{"formula": "Pt2CoAl4", "sg": "P4/mmm", "xc": "WC", "net magnetization [μB per atom]": 0.16}
{"formula": "D022 VPt3", "case": "ε_biax = +2.4% in the (001) plane, all other strains zero", "xc": "DFT-r2SCAN", "net magnetization [μB per atom]": 0.27, "experimental value": "unstrained VPt3 (I4/mmm): saturation moment per atom = 0.025 μB (4.2 K, high-field magnetization to 150 kOe)"}
{"formula": "Fe3PtPdNi7", "sg": "Pmmm", "xc": "DFT-PBEsol", "net magnetization [μB per atom]": 1.13}
{"formula": "MoFe7", "sg": "P-6m2", "xc": "AM05", "net magnetization [μB per atom]": 0.10}